Calculated properties

YAgSi [Pnma] | PET-MAD-S 1.6 (machine-learned potential) | E_f: -0.66 eV per atom
ordered HfNiSi1.25Ge0.75 [Cm] | PET-OMat-S (machine-learned potential) | E_f: -0.52 eV per atom
Mn6BGe2 [P-62m] | r²SCAN | E_f: -0.23 eV per atom
ordered Ba0.25Sr0.75O2 [Immm] | r²SCAN | E_f: -2.07 eV per atom
Ca2MgO3 [P-3m1] | r²SCAN | E_f: -3.06 eV per atom
IrWO5 [Amm2] | r2SCAN+D3(BJ) (remark: doubtful: it includes the strain energy of another functional's geometry) | E_f: -1.50 eV per atom
TiTa2Si5Ge [C2] | PET-MAD-S 1.6 (machine-learned potential) | E_f: -0.45 eV per atom
Au2Ag8Zn [C2/m] | GGA-PBEsol | E_f: -0.04 eV per atom
ScIrGa2 [P21/m] | r²SCAN | E_f: -0.80 eV per atom
PtAl3 [Pnma] | AM05 (remark: doubtful: it includes the strain energy of another functional's geometry) | E_f: -0.58 eV per atom
MgNb2Ir3 [P4/mmm] | HSE06 (remark: doubtful: it includes the strain energy of another functional's geometry) | E_f: -0.60 eV per atom
Rb2TeBr6 [I4/m] | MACE-MPA-0+D3(BJ) (machine-learned potential) | E_f: -1.37 eV per atom
YAgSe2 [P2/m] | r²SCAN | E_f: -1.43 eV per atom
Y2Pt2Ga2Sn [P1] | PET-MAD-S 1.6 (machine-learned potential) | E_f: -0.98 eV per atom
Pt2Ni3Cu5 [P-6m2] | HSE06 | E_f: 0.05 eV per atom
Mg2ZnSnSe4 [I-42m] | GGA-PBEsol | E_f: -0.76 eV per atom
Sc5Pd4Al [P4/mmm] | HSE06 (remark: doubtful: it includes the strain energy of another functional's geometry) | E_f: -0.94 eV per atom
ordered In0.75Ga0.25Te0.25Se0.75 [Pm], 2D sheet, 1-layer-thick film | PET-OMat-S+D3(BJ) (machine-learned potential) | E_f: -0.38 eV per atom
La8Pd2Se2S3O [C2/m] | GGA-PBEsol | E_f: -1.79 eV per atom
AuCu4Ag2In2 [C2/m] | GGA-PBEsol | E_f: 0.00 eV per atom
ordered Rb2MgI0.5Cl0.5Br3 [C2/m] | PET-OMAD-S (machine-learned potential) | E_f: -1.74 eV per atom
SrScAgTe3 [P21/m] | r²SCAN | E_f: -1.32 eV per atom
La2YIn3Se6 [C2/m] | HSE06 | E_f: -1.51 eV per atom
Sr2Ca2SO3 [Imm2] | HSE06 | E_f: -2.56 eV per atom
B2 ScZn | MACE-MPA-0 (machine-learned potential) | E_f: -0.38 eV per atom [measured: formation enthalpy -83 kJ/mol (298 K, high-temperature direct synthesis calorimetry)]
Ga3N2P [Cmc21] | HSE06 | E_f: -0.41 eV per atom
PdPt5AlIn [Immm] | GGA-PBEsol | E_f: -0.52 eV per atom
Ag4Zn5Al [P4/mmm] | HSE06 (remark: doubtful: it includes the strain energy of another functional's geometry) | E_f: 0.00 eV per atom
MgBeSi2AsP3 [P1] | GGA-PBEsol | E_f: -0.31 eV per atom
Nb5WPtAl [Pmm2] | r2SCAN+rVV10 (remark: doubtful: it includes the strain energy of another functional's geometry) | E_f: -0.27 eV per atom
Bi3GaS3TeSe2 [Pm] | rev-vdW-DF2 | E_f: -0.40 eV per atom
TiTa [P4/nmm] | OFR2 (remark: doubtful: it includes the strain energy of another functional's geometry) | E_f: 0.08 eV per atom